r²SCAN+rVV10 predicts that Sc2S2Te [R3m] (remark: without LO-TO splitting) has an ω_max(Γ) of 330 1/cm. SevenNet-l3i5 (machine-learned potential) predicts that Mo₂TaSiC₄ [P3m1, No. 156] (remark: doubtful: it relaxed to a cell whose proportions differ from the given one's by over 8%) has a lowest q = 0 optical phonon frequency ν_opt (minus sign if imaginary) of 25.48 1/cm. PET-OMat-S (machine-learned potential) predicts that PdLaSi [I4₁md, No. 109] has a G_VRH of 19.73 GPa, a VRH-averaged elastic modulus E of 54.95 GPa, an elastic stiffness coefficient c11 of 103.2 GPa, an elastic stiffness coefficient c12 of 67.15 GPa, an elastic stiffness coefficient c13 of 77.57 GPa and an elastic stiffness coefficient c33 of 124.9 GPa. PBEsol gives In₂ZnAl₃ [P4/mmm, No. 123] a volume of 19.2 A^3/atom. r2SCAN predicts that BiCu₄ [I4/m, No. 87] (remark: without LO-TO splitting) has an ω_max(Γ) of 185 1/cm. PET-OMat-S (machine-learned potential) predicts that Al₂CaTe₄ [Cccm, No. 66] has a compression modulus of 25 GPa. In the lab, AuCs3O (P63/mmc) shows a volume of 37.49 Å³/atom (diffraction). BLYP+D3(BJ) predicts that AuCs₃O [Pm3̄m, No. 221] has a volume of 37.2 A^3/atom. HISS gives AlGaHgS₃Se [P1, No. 1] (-1% biaxial strain in the (010) plane) a calculated minimum vertical band gap of 3.001 eV. r2SCAN predicts that AuPtIrTi [Pmmm, No. 47] has a formation energy per atom of -0.58 eV/atom. PBEsol gives ordered Mg₀.₄Cd₀.₆Te [R3m, No. 160] (-3% biaxial strain in the (10-10) plane, other dimensions held) a lowest q = 0 optical phonon frequency ν_opt (minus sign if imaginary) of 17.53 1/cm. vdW-DF2 predicts that Cs₃H₂F [Fmmm, No. 69] has a volume of 31.5 A^3/atom. LDA gives Mo₃SnS₂Se₆ [P3m1, No. 156] a calculated band gap of 0.00 eV. PBEsol predicts that Sc₄SbGaN₂ [P6̄m2, No. 187] has a lowest q = 0 optical phonon frequency ν_opt (minus sign if imaginary) of 71.11 1/cm, a ρ_ph(300 K) in the ab plane of 22.35 micro-ohm cm, a c-axis resistivity due to electron-phonon scattering at 300 K of 105.3 micro-ohm cm, an EPC constant λ of 0.381 and an electron mean free path λ (300 K) of 6.203 nm. EAM (force field) predicts that Ni₄PdCo [P3m1, No. 156] has a compression modulus of 166 GPa. HSE06 predicts that Zn₂Mg₂Sr [C2/m, No. 12] has a volume of 25.8 A^3/atom. PBEsol gives Ga₃Sc₄N₇ [Immm, No. 71] a transverse sound velocity v_t of the polycrystalline aggregate of 4.541 km s⁻¹ and a θ_D from elastic constants of 688.6 K. PBEsol gives Ga4S4TeSe [Imm2] a formation energy per atom of -0.61 eV/atom. PBEsol predicts that BiMgCsBr₆ [P312, No. 149] has a static relative permittivity of 7.6. r2SCAN predicts that B₄N₂AsP [Pm, No. 6] has a mean interatomic distance between phosphorus and its 4 nearest neighbouring atoms of 1.914 Å and a mean interatomic distance between arsenic and its 4 nearest neighbouring atoms of 1.973 Å. PBEsol gives BaAl2GaSi [I4mm] a density of states within about 0.4 eV of the Fermi energy of 0.399 states/eV per atom, a G_VRH of 33.12 GPa, a VRH-averaged elastic modulus E of 84.06 GPa, an elastic stiffness coefficient c11 of 93.55 GPa, an elastic stiffness coefficient c12 of 34.00 GPa and an elastic stiffness coefficient c13 of 53.47 GPa. PET-OMAD-S (machine-learned potential) predicts that HgS [P42/mnm] has a maximum zone-centre phonon frequency ω_max of the modelled cell of 292.8 1/cm. When unstrained Ag (fcc, Fm-3m) is measured, the resistivity is 1.61 μΩ cm (298 K). r2SCAN predicts that Ag (+3% biaxial strain in the (111) plane, other dimensions held) has a room-temperature resistivity of 2.4 micro-ohm cm. LDA (VWN) gives ReB₂ [P6₃/mmc, No. 194] a density of states within about 0.4 eV of the Fermi energy of 0.369 states/eV per atom. PET-OMat-S (machine-learned potential) predicts that Hg₃BeS₄ [I4̄2m, No. 121] (remark: without LO-TO splitting) has an ω_max(Γ) of 475 1/cm. In experiments on Ba2In2O5 (Ima2), the volume is 16.97 Å³/atom (diffraction). PBEsol predicts that Ba2In2O5 [P4/mmm] has a volume of 16.2 A^3/atom. vdW-DF-cx gives ordered ReS₀.₅Se₁.₅ [P3̄m1, No. 164] a calculated band gap of 0.00 eV. PET-OMAD-S (machine-learned potential) predicts that In₂Rh₃S₂ [R3̄m, No. 166] has a volume of 17.4 A^3/atom. PBEsol predicts that Cs5K3S2Se2 [Cm] (+2.4% uniaxial strain along [100]) has a static relative permittivity of 7.2. PBEsol predicts that Mg3Cd [Fm-3m] has a volume of 21.3 A^3/atom. r2SCAN predicts that Ge3Si [P-6m2] has an a of 3.958 Å, a c-axis length of 13.00 Å, a ρ of 4.631 g/cm^3 and an avg. NN distance r_NN of 2.415 Å. PBEsol gives ZrKF₅ [Immm, No. 71] (-0.5% biaxial strain in the (001) plane) (remark: without LO-TO splitting) an ω_max(Γ) of 591 1/cm. optPBE-vdW gives Sr2RhGaN [P4/mmm] a formation energy per atom of -0.56 eV/atom.